Calculated properties

ScAlIn2O6 (R3)
functional: DFT (PBEsol)
V/N: 11.2 Å3/atom

S (Pbam)
functional: PBE+D3(BJ)
V/N: 20.3 Å3/atom
measured: S (Fddd): volume = 25.76 Å³/atom (298 K, diffraction)

Cr₂GaC MAX phase
functional: DFT (PBEsol)
V/N: 10.7 Å3/atom

pyrite-type NiS₂
functional: DFT (PBEsol)
V/N: 14.0 Å3/atom
measured: volume = 15.33 Å³/atom (diffraction)

ullmannite NiSbS
functional: DFT (PBE)
V/N: 17.6 Å3/atom
measured: volume = 17.41 Å³/atom (diffraction)

thorium sulfide (ThS₃) (P2₁/m)
functional: DFT (LDA)
V/N: 24.2 Å3/atom

barium strontium zinc sulfide (Ba₅Sr₃Zn₄S₁₂) (Pm)
functional: PET-MAD-S 1.6+D3(BJ) (machine-learned potential)
V/N: 25.1 Å3/atom

L12 PdPt₃
functional: EAM (force field)
V/N: 14.9 Å3/atom

magnesium zirconium oxide (Mg₂ZrO₄) (I4̄2d)
functional: DFT (PBEsol)
V/N: 13.5 Å3/atom

silver boride (AgB) (P6₃/mmc)
functional: DFT (PBEsol)
V/N: 12.3 Å3/atom

SnHfS2Se2 (P3m1)
functional: PBE+D3(BJ)
V/N: 23.7 Å3/atom

chromium tantalum carbide (CrTaC₂) (P6̄)
functional: r2SCAN+rVV10
V/N: 10.5 Å3/atom

MgS (P63mc)
functional: PET-OMat-S (machine-learned potential)
V/N: 23.1 Å3/atom
measured: MgS (Fm-3m): volume = 17.61 Å³/atom (diffraction)

Al₃GaTe₃Se (Immm)
functional: SevenNet-l3i5 (machine-learned potential)
V/N: 24.1 Å3/atom

Ga3P2Sb (P3m1)
functional: DFT (LDA)
V/N: 22.2 Å3/atom

Al₃GaP₂As₂ (R3m)
functional: DFT (PBE)
V/N: 22.2 Å3/atom